DFT results

HSE06@PBE predicts that RbSb₂S₄ (P1̄, No. 2) has a calculated bandgap energy of 2.08 eV. PET-OMat-S (machine-learned potential) predicts that niobium incorporated on the titanium sublattice (NbTi) (site 1 of 3) in TaTi₃Si₄ (Pmmm, No. 47) (1 in 12) has a substitution energy E_sub of 0.55 eV. DFT-PBE predicts that ZrTa₂C₃ (101̄0) (P3̄m1, No. 164) (8.3 Å film) has a workfunction of 4.44 eV. r²SCAN+D3(BJ) predicts that a two-dimensional structure of In₃GaSe₃S (Cm, No. 8) (2 layers) has a calculated bandgap energy of 1.50 eV. PBE+D3 gives the (100) surface of BaSeS3 (P21/m) (16.3 Å film) an electron affinity of 3.69 eV. PBE+D3 gives a sheet of As2Se3 (P21/c) (1 layer) a calculated bandgap energy of 1.65 eV. Experimentally, bulk As2Se3 (P21/c) has a band gap of 2.1 eV (crystalline). PBE0@PBE gives GaAl₃O₆ (112̄0) (R3̄, No. 148) (9.7 Å film) a calculated direct gap Eg,dir of 5.694 eV. When GaAl3O6 (alloy, R-3c) is measured, the band gap is 7.88 eV (film, XPS energy-loss onset). DFT-r2SCAN predicts that a neutral tin monovacancy (VSn) in SnSiO₄ (Cmmm, No. 65) (under +1.5% of biaxial strain in the (001) plane ({001} on the underlying tetragonal axes), 24-atom cell, from the pure elements) (remark: doubtful: it includes the strain energy of another functional's geometry) has a defect formation enthalpy ΔHf of 9.95 eV. DFT-r2SCAN predicts that PdPt₃Ge₂Si₂ (Pm, No. 6) (remark: doubtful: it includes the strain energy of another functional's geometry) has a formation energy of -0.54 eV per atom. DFT-PBE gives TiSb₂ (101) (I4/mcm, No. 140) (11.0 Å film) an electronic density of states near the Fermi level (within about 0.2 eV) of 0.664 states/eV per atom. DFT-r2SCAN predicts that silicon incorporated on the carbon sublattice (SiC) in Zr₂CS MAX phase (1 in 8) has an electronic density of states near the Fermi level (within about 0.4 eV) of 0.211 states/eV per atom. DFT-PBE predicts that FeCo₂Pt (110) (Pmmm, No. 47) (6.3 Å film) has a magnetic moment per atom of 1.70 μB/atom.